Calculated properties

We ran RPBE on Ba4Ge3S9Cl2 (P63, hexagonal) and found that its a-axis lattice constant is 10.233 angstrom and its c-axis lattice parameter is 12.464 angstrom. Experimentally, it has a = 9.82, c = 12.054 Å (hexagonal). We ran B3LYP on spinel cobaltosic oxide and found that its theoretical minimum vertical gap between the valence and conduction bands is 3.64 eV. When Heusler Rh2MnSn is calculated with PBE0, the a-axis lattice constant is 6.259 angstrom. Measurements on it find a = 6.252 Å (diffraction). We ran PBE0 on NiNb2O6 (Pbcn) and found that its total magnetic moment per atom is 0.22 μ_B/atom. When Rb2ZrF6 (P-3m1) is calculated with rVV10, the heat of formation is -3.56 eV atom⁻¹. When hexagonal InGaO3 (P63/mmc, hexagonal) is calculated with r2SCAN, the c-axis lattice parameter is 12.047 angstrom. Measurements on InGaO3 (P63/mmc) find a = 3.31, c = 12.039 Å (database record of J. Inorg. Nucl. Chem. 30). We ran PBE0 on hexagonal chromium(I) hydride and found that its heat of formation is 0.01 eV atom⁻¹. Experiment gives it a formation enthalpy of -6 kJ/mol (298 to 423 K). We ran PBE0 on rhombohedral elemental sulfur (R-3, rhombohedral) (remark: it relaxed far from the starting structure) and found that its Debye temperature is 80.5 K. In experiments on S (α, Fddd), the Debye temperature is 250 K.